Computed values

Formula; Space group; Case; Functional; Volume [Å³ per atom]; measured
double perovskite MoFeSr2O6; #87; -; r²SCAN; 12; MoFeSr2O6 (I4/mmm): volume = 12.28 Å³/atom (diffraction)
Sr3Ga2As4; C2/c; -; r2SCAN+rVV10; 27; -
MnTaS4; P2/m; -; r2SCAN+rVV10; 20; -
Nb0.375Zr0.625O2; #14; randomly mixed alloy; r²SCAN; 12; -
Pd0.5Pt0.5Ge; #62; randomly mixed alloy; r²SCAN; 16; -
Zr1.25Y3.75Ge3; #193; randomly mixed alloy; r²SCAN; 24; -
Sn2InSbTe5; #36; -; r2SCAN+rVV10; 33; -
Ta-Mn-Ru compound Ta5MnRu4; #123; -; r²SCAN; 15; -
ZnSi0.375Sn0.625P2; #122; randomly mixed alloy; r²SCAN; 21; -
Ba-Ca-Ni compound BaCaNi3; #156; -; r2SCAN+rVV10; 24; -
Zr1.5Y4.5FeSb2; #189; randomly mixed alloy; r2SCAN+rVV10; 26; -
yttrium zinc carbide (Y3ZnC3); #51; -; r2SCAN+rVV10; 18; -
calcium silver nitride (Ca19Ag8N7); #225; -; r²SCAN; 22; volume = 23.57 Å³/atom (diffraction)
Mg0.8Ni0.2Au2F8; #14; randomly mixed alloy; r2SCAN+U; 14; -
Ce0.75Ca0.25Rh2; #227; randomly mixed alloy; r²SCAN; 18; -
hafnium zirconium selenide (Hf3ZrSe8); #166; -; r2SCAN+rVV10; 26; -